Computed values

- CdHgAsCl (P3m1): PBE+D3(BJ) V/N 30 Å^3/atom
- La₂ScIn₉ intermetallic (P3̄m1), +2% biaxial strain parallel to (0001): DFT (PBEsol) (remark: doubtful) E_strain 6.549 meV atom⁻¹
- RuFe2Ni (P4/mmm): DFT (PBE) net magnetization 1.7 μB per atom
- PtAuSn₈ intermetallic (C222), +2.4% biaxial strain parallel to (010): DFT (PBE) longest Au bond length in the first coordination shell 2.969 Å, strain component in the direction normal to (010) -1.599 %
- ordered CdScIn₀.₅Ga₀.₅O₄ (C2/m), -2% biaxial strain parallel to (010): rev-vdW-DF2 orientationally averaged effective hole mass (harmonic average) 1.452 m0
- Ta₂Ti₂CN (Pm), using the Hf₂Ti₂CN cell parameters: MS2 density of states within about 0.2 eV of the Fermi energy 0.494 states/eV per atom
- NaI (Fm-3m), -1.5% uniaxial strain along [111]: MACE-MPA-0 (machine-learned potential) (remark: without LO-TO splitting) highest phonon wavenumber at q = 0 (without LO–TO splitting) 101 cm⁻¹ [expt.: NaI (Fm-3m): highest zone-centre phonon = 115 cm⁻¹ (film, far-infrared transmission)]
- Lu12Ni2In3 (I4/mmm): DFT (PBE) unit cell dimension a 9.469 Å, lattice parameter c 9.704 Å
- ordered Cd₀.₅Zn₀.₅Se₀.₅Te₀.₅ (P3m1), uniaxially strained by +2.4% along [112̄0]: DFT (PBE) (remark: without LO-TO splitting) highest phonon wavenumber at q = 0 (without LO–TO splitting) 183 cm⁻¹
- zirconium tin selenide (ZrSnSe₄), sheet, uniaxial strain of +0.5% in the sheet plane, transverse to the shortest primitive vector: optB88-vdW density of states within about 0.2 eV of the Fermi energy 0.230 states/eV per atom, E_strain 0.058 meV atom⁻¹, 2D uniaxial stress σ (positive in tension) 0.221 N/m
- GeSi₂ (P3̄m1), uniaxially strained by +1.2% along [11̄00]: Tersoff (force field) lowest optical-branch frequency at the BZ center (negative for an imaginary mode) 111.3 cm⁻¹
- TiMoS₃Se (P3m1), using the WMoS₃Se cell parameters: PBE+D3(BJ) nearest-neighbor distance averaged over all atoms 2.415 Å, average of the 6 shortest interatomic distances from the Ti site 2.454 Å